{"formula": "tetragonal SnSi2", "sg": "I4/mmm", "case": "(1 1 0) slab, 4.7 Å thick film", "xc": "MACE-MPA-0 (machine-learned potential)", "surface energy [J m-2]": 0.45}
{"formula": "orthorhombic CrTaTe4", "sg": "Pmn2_1", "xc": "DFT-LDA", "remark": "doubtful: it includes the strain energy of another functional's geometry", "enthalpy of formation [eV per atom]": -0.15}
{"formula": "2H β-GaSe", "case": "atomically thin sheet, thickness of 2 layers", "xc": "PBEsol+D3(BJ)+SOC", "calculated VBM–CBM gap [eV]": 1.44, "experiment": "GaSe (P63/mmc): optical gap = 3.3 eV (nanostructure, 1 layer, cathodoluminescence)"}
{"formula": "MoSi2-type Ti2Pd", "xc": "PET-OMAD-S (machine-learned potential)", "cell volume per atom [Å³/atom]": 15.5, "experiment": "volume = 16.00 Å³/atom (diffraction)"}
{"formula": "trigonal WMoC", "sg": "P3m1", "case": "W_i^0, 27-atom supercell, referenced to the pure elements", "xc": "DFT (PBE)", "remark": "doubtful: it includes the strain energy of another functional's geometry", "defect formation energy [eV]": 7.62}
{"formula": "β-MoB", "sg": "Cmcm", "case": "(0 0 1) slab, 6.1 Å thick film", "xc": "PW91", "D(E) averaged from about 0.2 eV below to about 0.2 eV above E_F [states/eV per atom]": 0.664}
{"formula": "rhombohedral Sn3Si4", "sg": "R3m", "xc": "MACE-MPA-0 (machine-learned potential)", "enthalpy of formation [eV per atom]": 0.16}
{"formula": "TiTaSi4", "sg": "Amm2", "xc": "DFT (PBE)", "remark": "doubtful: it includes the strain energy of another functional's geometry", "enthalpy of formation [eV per atom]": -0.41}
{"formula": "rhombohedral GeSiCSn", "sg": "R3m", "case": "Sb_Sn, 1 of 7 replaced", "xc": "r2SCAN meta-GGA", "remark": "doubtful: it includes the strain energy of another functional's geometry", "substitution energy [eV]": 1.44}
{"formula": "ScInSe3", "sg": "P3m1", "case": "sheet, 1 layer", "xc": "DFT-LDA", "remark": "doubtful", "IP [eV]": 4.73}
{"formula": "monoclinic ordered W0.5Mo0.5", "sg": "C2/m", "case": "Ta_W (next to 4 Mo and 4 W), 1 of 12 replaced", "xc": "r2SCAN meta-GGA", "substitution energy [eV]": -0.54}
{"formula": "monoclinic TaNbO5", "sg": "P2/m", "case": "As_O (site 5 of 6), with 10% arsenic", "xc": "MS2", "remark": "doubtful", "total spin magnetic moment of the cell [μ_B]": 0.143, "maximum atom-resolved spin moment [μ_B]": 0.051}